Computed values

## orthorhombic Cu2 Sb3 Sn1 [Amm2, #38], under an applied pressure of 1.5 GPa
DFT-r2SCAN results
remark: doubtful
cell parameter a: 5.217 Å
unit-cell edge length b: 3.271 Å
ρ: 7.509 g cm⁻³
mean first-shell distance ⟨R⟩ for the Sb site: 3.200 Å

## IrAl3 [R-3m], -0.8% uniaxial strain along [1-100]
DFT-r2SCAN results
cell parameter a: 2.862 Å
c-axis lattice parameter: 25.23 Å
ρ: 7.567 g cm⁻³
average distance from each atom to its closest neighbor: 2.619 Å
minimum first-shell coordination distance d_min of Al: 2.565 Å
longest Al bond length in the first coordination shell: 2.883 Å

## monoclinic silicon carbide (SiC) [C2, #5]
DFT-r2SCAN results
cell parameter a: 10.44 Å
unit-cell edge length b: 4.419 Å
c-axis lattice parameter: 5.758 Å
ρ: 3.113 g cm⁻³
average distance from each atom to its closest neighbor: 1.795 Å
conventional unit-cell parameter β: 105.0 degrees
observed: SiC (4-layer polytype, P63mc): density 3.2 g/cm³ (ceramic, sintered, mixed 4H/6H, powder with 1.69 wt% O)

## rhombohedral In1 N4 Sc2 Y1 [R3m, #160], -3.6% (0001) biaxial strain
DFT-PBEsol results
cell parameter a: 3.164 Å
c-axis lattice parameter: 32.26 Å
ρ: 6.229 g cm⁻³
average distance from each atom to its closest neighbor: 2.247 Å
minimum first-shell coordination distance d_min of In: 2.276 Å
longest In bond length in the first coordination shell: 2.299 Å

## VHfS2Se2, sheet, -1% uniaxial strain along a shortest lattice vector
DFT-PBEsol results
cell parameter a: 3.422 Å
unit-cell edge length b: 6.013 Å
average distance from each atom to its closest neighbor: 2.443 Å
thickness d from the bottommost to the topmost atom: 3.113 Å
minimum first-shell coordination distance d_min of Hf: 2.471 Å
longest Hf bond length in the first coordination shell: 2.652 Å

## Nb2WMo [Pmm2], at 12 GPa
DFT-PBE results
cell parameter a: 3.176 Å
unit-cell edge length b: 4.495 Å
c-axis lattice parameter: 9.017 Å
ρ: 12.01 g cm⁻³
average distance from each atom to its closest neighbor: 2.733 Å
minimum first-shell coordination distance d_min of W: 2.742 Å

## tetragonal Ba1 Bi2 Co2 O1 [P4/mmm, #123], -2.25% (001) biaxial strain
DFT-PBE results
cell parameter a: 3.748 Å
ρ: 8.549 g cm⁻³
average distance from each atom to its closest neighbor: 2.513 Å
minimum first-shell coordination distance d_min of Co: 1.874 Å
longest Co bond length in the first coordination shell: 1.874 Å
ε_⊥ (normal to the (001) plane): 3.180 %

## tetragonal Co9 Eu1 Sn2 [I4₁/amd, #141]
PBE+U results
cell parameter a: 10.11 Å
c-axis lattice parameter: 6.758 Å

## Hf2TiCrN4 [P2/m], +1.5% biaxial strain in the (100) plane
DFT-PBE results
cell parameter a: 5.215 Å
unit-cell edge length b: 3.187 Å
c-axis lattice parameter: 5.479 Å
ρ: 9.993 g cm⁻³
average distance from each atom to its closest neighbor: 2.188 Å
minimum first-shell coordination distance d_min of Hf: 2.216 Å

## rhombohedral Ba2 Cl1 P1 [R3̄m, #166], -1.5% (101̄0) biaxial strain
DFT-PBEsol results
cell parameter a: 4.608 Å
c-axis lattice parameter: 22.00 Å
ρ: 4.256 g cm⁻³
average distance from each atom to its closest neighbor: 3.166 Å
minimum first-shell coordination distance d_min of Cl: 3.304 Å
longest Cl bond length in the first coordination shell: 3.330 Å
observed: unstrained Ba2 Cl1 P1 (R-3m): a = 4.631, c = 22.71 Å (diffraction); unstrained Ba2 Cl1 P1 (anti-α-NaFeO2 type, R-3m): density 4.01 g/cm³

## chalcopyrite CuGaSe2 [I-42d]
DFT-PBEsol results
cell parameter a: 5.590 Å
c-axis lattice parameter: 11.12 Å
ρ: 5.568 g cm⁻³
average distance from each atom to its closest neighbor: 2.402 Å
minimum first-shell coordination distance d_min of Se: 2.388 Å
longest Se bond length in the first coordination shell: 2.444 Å
observed: a = 5.6 Å (experimental value quoted from Hahn et al.), density 5.56 g/cm³ (chalcopyrite)

## monoclinic Ge1 N8 Si5 [Pm, #6], +2.4% [010] uniaxial strain
DFT-PBEsol results
cell parameter a: 7.641 Å
unit-cell edge length b: 3.009 Å
c-axis lattice parameter: 7.664 Å
ρ: 3.529 g cm⁻³
average distance from each atom to its closest neighbor: 1.744 Å
minimum first-shell coordination distance d_min of N: 1.722 Å

## monoclinic As2 In5 P3 [Cm, #8], -1.2% [010] uniaxial strain
DFT-r2SCAN results
cell parameter a: 14.05 Å
unit-cell edge length b: 4.184 Å
c-axis lattice parameter: 10.39 Å
ρ: 5.090 g cm⁻³
average distance from each atom to its closest neighbor: 2.571 Å
minimum first-shell coordination distance d_min of As: 2.619 Å

## VGe2Sb [R3m], +3.6% biaxial strain in the (0001) plane
DFT-PBEsol results
cell parameter a: 3.767 Å
c-axis lattice parameter: 19.61 Å
ρ: 6.573 g cm⁻³
average distance from each atom to its closest neighbor: 2.604 Å
minimum first-shell coordination distance d_min of V: 2.551 Å
longest V bond length in the first coordination shell: 2.732 Å

## NbMoSe2Te2 [P-6m2], -1% biaxial strain in the (0001) plane
rev-vdW-DF2 results
cell parameter a: 3.459 Å
c-axis lattice parameter: 13.35 Å
ρ: 7.224 g cm⁻³
average distance from each atom to its closest neighbor: 2.664 Å
minimum first-shell coordination distance d_min of Mo: 2.720 Å
longest Mo bond length in the first coordination shell: 2.720 Å

## rhombohedral Cd1 Mn1 Te2 [R3m, #160]
DFT-PBE results
remark: not the ground state
cell parameter a: 4.601 Å
c-axis lattice parameter: 22.30 Å
ρ: 5.147 g cm⁻³
average distance from each atom to its closest neighbor: 2.772 Å